Computed values

| Crystal | Space group | Functional | Volume [Å³/atom] | measured |
|---|---|---|---|---|
| Sb2TeS2 | #166 | HSE06+D3 | 25.6 | - |
| InI2 | Pnna | hybrid DFT (HSE06) | 47.2 | volume = 42.98 Å³/atom (diffraction) |